DFT results

r2SCAN meta-GGA gives Hf3GaN in Cmcm a shear modulus of 104 GPa and a Young modulus of 260 GPa.

r2SCAN meta-GGA gives Ba(N3)Cl in P21/m a ΔHf of -1.08 eV per atom.

r2SCAN meta-GGA gives FeNiAs in Pm a ΔHf of -0.13 eV per atom.

r2SCAN+rVV10 predicts that CsCu2P in I41/amd has a density of 4.58 g cm⁻³, a signed distance to the hull of all other phases (positive above) of 83 meV atom⁻¹ and a cohesive energy per atom of 3.38 eV per atom.

r2SCAN+U gives MgMo2O4 in Fd-3m an energy gain ΔE of the lowest spin order identified, collinear or noncollinear, vs. the candidate's own order of 0.0 meV per magnetic atom, a stabilisation energy of non-collinear magnetic order at fixed crystal structure of 3.2 meV per magnetic atom, an E(lowest collinear) − E(noncollinear) of 0.0 meV per magnetic atom, an energy lowering from the most stable planar or collinear to a non-coplanar spin structure of 0.0 meV per magnetic atom, an EFM − E_min (minimum over collinear and non-collinear orders) of 217.4 meV per magnetic atom and a magnetisation μ₀M with spins free to rotate of 0.00 T.

r2SCAN+DMFT at 600 K, paramagnetic predicts that cubic perovskite SrCrO3 in Pm-3m has a DMFT local moment μ_loc (instantaneous) of 2.248 Bohr magnetons, a long-time local moment from DMFT of 1.66 Bohr magnetons and a DMFT gap in the paramagnetic phase of 0.0 eV.

r2SCAN+U predicts that Bi2Cu5B4O14 in P-1 (remark: not an altermagnet) has a current spin polarization along the optimal direction of 0.00 %, a maximal altermagnetic spin-splitting energy of 0.00 eV and an average altermagnetic (AM) splitting of opposite-spin bands of 0.000 eV.

r2SCAN meta-GGA gives the (102) surface of Y3ZnIn2 in P4/mmm a specific surface energy of 1.12 J/m².

r2SCAN+DMFT at 600 K with a fixed double counting predicts that ordered Hf0.5Ti0.5C in R-3m has a magnetic-ion share of the DMFT DOS at the gap edge where that share is smaller (0 if gapless or if a wide band sets the gap) of 0.00 %.

r2SCAN meta-GGA gives MgB2C2 in Pnnm a ΔHf of -0.22 eV per atom.

r2SCAN+rVV10 predicts that GeAs2Te4 in R-3m (spin-paired calculation) has a shear modulus of 22.5 GPa and a Young modulus of 56.1 GPa.

r2SCAN meta-GGA gives Mn4Co3 in R-3 a volume per atom of 11.9 Å3/atom.

r2SCAN meta-GGA gives Mn5Co2 in C2/m a bulk modulus of 109 GPa.

r2SCAN meta-GGA gives AlAsO4 in I41md a bulk modulus of 233 GPa. When AlAsO4 (low-quartz type, P3121) is measured, the bulk modulus is 36 GPa (single crystal, single-crystal X-ray diffraction in diamond-anvil cell).

r2SCAN meta-GGA predicts that BaZr2F10 in C2/c has a bulk modulus of 39 GPa.

r2SCAN meta-GGA gives FeSi-type OsSi in P213 a density of 13.46 g cm⁻³, a signed distance to the hull of all other phases (positive above) of -2 meV atom⁻¹ and a cohesive energy per atom of 6.73 eV per atom. Measurements on it find a density of 13.704 g/cm³ (X-ray).